## aluminium selenide (Al2Se3) (space group #9)
HSE06 results
volume per atom: 25 Å3/atom
experiment: volume 24.63 Å³/atom (diffraction)

## Mn3Fe3SiBP (space group P-6)
r2SCAN results
K0: 182 GPa

## CaMg7O8 (space group #69), ion: H, by: interstitial, directions: 1
HSE06 (on a learned potential's structures, which DFT didn't relax again where its forces were small, with any size correction from that potential's own relaxations, and in HSE06's lattice) results
remark: here with no correction for the supercell's size
lowest barrier to long-range interstitial H migration with the HSE06 hybrid functional: 0.41 eV

## titanium diantimonide (TiSb2) (space group #140)
r²SCAN+rVV10 results
net magnetic moment μ: 0.0 Bohr magnetons per atom

## GdTiNbO6 (space group Pna21)
r2SCAN results
K0: 165 GPa

## AlRhF6 (space group P21/c), (011) surface
the study of adsorption in HSE06 (starting from r²SCAN's structures) results
adsorption energy E_ads of CO calculated with the HSE06 hybrid functional: -2.29 eV

## cesium hexafluorotantalate(V) (CsTaF6) (space group #148)
r2SCAN results
density ρ: 4.90 g/cc
ΔE vs. competing phases: -64 meV/atom
cohesive energy of the solid: 5.28 eV per atom

## PuO2(SO4) (space group P-1)
r²SCAN+rVV10 results
density ρ: 5.52 g/cc
ΔE vs. competing phases: -58 meV/atom
cohesive energy of the solid: 5.11 eV per atom

## Mg2Cu (space group Fddd), (112) surface
r2SCAN results
surface energy σ: 1.1 J m⁻²

## Ca3YO4 (space group #123)
r2SCAN results
net magnetic moment μ: 0.0 Bohr magnetons per atom

## Pd4Al3Ge (space group Im-3m)
r2SCAN results
E_form: -0.7 eV per atom

## Ni5Sn (space group C2/m)
r2SCAN results
remark: the magnetic order is undecided
max. atomic moment: 0.50 Bohr magnetons
μ_0M_s: 0.28 T
abs(P(EF)): 61 %
E(lowest non-FM order) − E(FM): 3 meV per magnetic atom

## Li4Mg7Co2Ni12Cu4Bi16 (space group #166)
r2SCAN results
net magnetic moment μ: 0.0 Bohr magnetons per atom

## PbMgTeO6 (space group #150)
r2SCAN results
net magnetic moment μ: 0.0 Bohr magnetons per atom

## rhodium silicide (RhSi) (space group #14)
r2SCAN results
net magnetic moment μ: 0.0 Bohr magnetons per atom

## PdCdSb (space group F-43m)
r2SCAN results
net magnetic moment μ: 0.0 Bohr magnetons per atom

## TlDyTe2 (space group #166)
r²SCAN+rVV10 results
E_form: -1.2 eV per atom

## Ir2Sn2Sb (space group #194)
r2SCAN results
E_form: -0.3 eV per atom

## LiSrBiMoO6 (space group #146)
r2SCAN results
E_form: -2.2 eV per atom

## L21 ScCu2In, face: (1 0 0)
a learned potential, on slabs that it relaxed and DFT didn't results
⟨γ⟩_Wulff (MLIP-relaxed slabs, not DFT-relaxed): 1.74 J m⁻²
area fraction of the dominant facet family in the Wulff shape (MLIP-relaxed slabs, no DFT relaxation): 38 %
Wulff shape flatness (MLIP-relaxed slabs, no DFT relaxation): 1
elongation of the Wulff construction from slabs optimized with a machine learning interatomic potential but not with DFT: 1
equilibrium morphology sphericity (slabs optimised by ML potential, not by DFT): 0.98
area fraction of {100} facets in the Wulff shape (MLIP-relaxed slabs, no DFT relaxation): 5 %

## LuAl3Te6(30-31) slab (space group #163)
r²SCAN+rVV10 results
surface energy σ: 0.4 J m⁻²

## CsBaCa2SnSb (space group #129)
r²SCAN+rVV10 results
volume per atom: 40 Å3/atom

## Na3SbBr6 (space group #14)
r²SCAN+rVV10 results
E_form: -1.3 eV per atom

## ZnAl2ZrN4 (space group #7)
HSE06 results
calculated lowest direct bandgap: 4.70 eV
calculated E_gap with SO coupling: 4.13 eV

## magnetoplumbite-type strontium hexagallate
HSE06 results
calculated bandgap: 4.0 eV

## MgV3O8(100) slab (space group #14)
r²SCAN+U results
E_ads(H) on an anion: -0.42 eV

## zircon-type holmium orthovanadate
r²SCAN+rVV10 results
remark: 4f moments left out
net magnetic moment μ: 0.0 Bohr magnetons per atom

## Cs24Sn7Sb2Te23 (space group P1)
HSEsol results
calculated bandgap: 0.5 eV

## HgIn2Se3S (space group #166)
HSE06 results
calculated bandgap: 0.6 eV

## La4FeIr5 (space group #12)
r2SCAN results
net magnetic moment μ: 0.0 Bohr magnetons per atom

## La2BiTaO7(110) slab (space group #63), against: InP
band alignment (HSE06, as a correction to r²SCAN+rVV10) results
remark: about 0.9 eV less on a face of like energy; a learned potential puts a cut that couldn't be used 0.23 J/m² lower; the crystal distorts in a learned potential
HSE06 CBO vs. InP at the lowest-energy facet: 3.48 eV

## eta2-CuAl (space group #12)
r²SCAN, from the Fermi surface results
⟨ωp⟩: 6.71 eV